Calculations on FeNb3 (Fm-3m) (using the Nb3Ru cell parameters) with HSE06 yield a calculated band gap Eg of 0.00 eV. Calculations on ordered In0.5Ga1.5Ge2O7 (R-3m) with HSE06 yield a mass density of 6.506 g/cm^3, a mean nearest-neighbour distance of 1.904 angstrom, a cell length a of 6.741 angstrom, a lattice parameter c of 16.32 angstrom, an average distance from In to its 2 nearest neighbors of 2.199 angstrom and an average distance from Ga to its 2 nearest neighbors of 2.014 angstrom. Calculations on PbAgSeF (P4/nmm) with PBEsol yield a calculated band gap Eg of 1.18 eV. Experiment gives InCl (P213) a volume of 29.56 Å³/atom (diffraction). With WC, we obtain for indium monochloride (P63/mmc) a volume of 37.6 Å³ per atom.